Calculated properties

formula, space group, case, theory, remark, highest zone-center phonon frequency [cm⁻¹], lab value
SrS2, I4/mcm, at 3 GPa, r2SCAN meta-GGA, without LO-TO splitting, 502, "SrS2 (C2/c): highest zone-centre phonon = 474 cm⁻¹ (nanostructure, Raman)"
Ba2Ta2O7, Cmcm, under an applied pressure of 20 GPa, r2SCAN meta-GGA, without LO-TO splitting, 943, -
NbFe2In, Fm-3m, under biaxial strain of +1% in the (110) plane, DFT (PBEsol), without LO-TO splitting, 255, -
PbGe2Si5, P3m1, -, HSE06 hybrid DFT, without LO-TO splitting, 479, -
SrMg2Ti2O7, Imm2, -, r2SCAN meta-GGA, without LO-TO splitting, 781, -
RaAlO6I, P312, -, r2SCAN meta-GGA, without LO-TO splitting, 720, -
Ca3GaO, Pm-3m, under biaxial strain of +0.8% in the (001) plane, HSEsol, "doubtful: the k-mesh, or the interpolation on it, may be too coarse; without LO-TO splitting", 313, -
CaMg2S3, Immm, -, MACE-MPA-0 (machine-learned potential), without LO-TO splitting, 299, -
Sr2CdSe2F2, P-4m2, -, DFT (PBEsol), without LO-TO splitting, 299, -
NiAs-type AlAs, -, [0001] axis strained uniaxially by +1%, r2SCAN meta-GGA, without LO-TO splitting, 401, "unstrained AlAs (zinc blende, F-43m): highest zone-centre phonon = 363 cm⁻¹ (Raman)"
TaIr2Ga, I4/mmm, -, r2SCAN meta-GGA, without LO-TO splitting, 206, -
YAu5, P4/mmm, -, DFT (PBEsol), without LO-TO splitting, 188, -